formula	symmetry	system	method	remark	result	experiment
YGaH6	R-3m	+1% biaxial strain in the (0001) plane	r²SCAN	-	lattice parameter a 4.333 angstrom; lattice constant c 12.81 angstrom; ρ_calc 3.939 g/cm^3; nearest-neighbor distance averaged over all atoms 1.802 angstrom; d_min(Ga–first shell) 1.714 angstrom; largest Ga–ligand distance in the first coordination shell 1.714 angstrom	-
rubidium thallium iodide (Rb2TlI3)	Immm	biaxially strained by -0.75% in the (001) plane	DFT-LDA	-	volume per atom 42 Å³ per atom	-
LiLuNiSn	F-43m	+2% biaxial strain in the (001) plane	GGA-PBEsol	without LO-TO splitting	highest phonon wavenumber at q = 0 (without LO–TO splitting) 376 cm⁻¹	-
iridium palladium oxide (IrPdO4)	Cmmm	-	BLYP	-	DOS near E_F (about ±0.2 eV) 0.797 states/eV per atom; spin polarization near the Fermi level 2.06 %; largest local magnetic moment (spin contribution) 0.095 Bohr magnetons	-
tungsten molybdenum oxide (WMoO6)	R3m	external pressure of 8 GPa	GGA-PBEsol	-	lowest zone-center optical phonon frequency (negative if imaginary) -112.3 cm⁻¹	-
KBC	P-6m2	-	DFT-LDA	doubtful: the gap is so narrow that the bands may be crossed or inverted	calculated band gap E_g 0.0 eV	-
AcHgO6I	P312	biaxially strained by -1.5% in the (0001) plane	MACE-MPA-0 (machine-learned potential)	-	volume per atom 16 Å³ per atom	-
SnTi2S2Se4	C2	-	optB88-vdW	-	DOS near E_F (about ±0.2 eV) 0.337 states/eV per atom	-
hexagonal titanium diboride	-	biaxially strained by -1.2% in the (10-10) plane	HSE	-	volume per atom 8 Å³ per atom	unstrained TiB2 (P6/mmm): volume = 8.59 Å³/atom (diffraction)
Sn4SiGe5	Imm2	-	SevenNet-l3i5 (machine-learned potential)	-	polycrystalline longitudinal sound velocity 3.950 km s⁻¹; v_t (polycrystal) 1.830 km s⁻¹; Debye temperature (elastic) 203.2 K	-
lanthanum ruthenium selenide (La2RuSe)	P4/mmm	-	MACE-MPA-0 (machine-learned potential)	-	K_0 66 GPa	-
NiZnAs	F-43m	-	DFT-LDA	without LO-TO splitting	highest phonon wavenumber at q = 0 (without LO–TO splitting) 232 cm⁻¹	-
BaSrAg4Ge2Si2	Amm2	biaxially strained by +4.5% in the (001) plane	SevenNet-l3i5 (machine-learned potential)	-	ΔE vs. the undeformed cell 12.70 meV/atom; mean in-plane stress σ_∥ (positive = tensile) 1.881 GPa	-
V4ZnCuC2	P-6m2	-	PET-MAD-S 1.6 (machine-learned potential)	-	volume per atom 11 Å³ per atom	-
Ga-Al compound GaAl3	Cmmm	-	r2SCAN+SOC	-	volume per atom 16 Å³ per atom	-
Y2PtCu	Amm2	-	HSE	-	DOS near E_F (about ±0.2 eV) 0.484 states/eV per atom; average electron speed at the Fermi level 5.064 10⁵ m/s	-